Compound & Space group & Case & Theory & Computed energy gap [eV] & experiment \\
\hline
BaBrI & - & two-dimensional crystal & PW91 & 4.61 & - \\
magnesium zinc oxide MgZnO$_{2}$ & Cm & - & LDA (VWN) & 1.92 & MgZnO2 (alloy, P63mc): band gap 4.5 eV (film) \\
magnesium copper oxide MgCu$_{5}$O$_{6}$ & P3m1 & - & DFT-PBE & 0.00 & - \\
Zn2SSe & Pmn21 & - & HSE06@PBE & 2.71 & - \\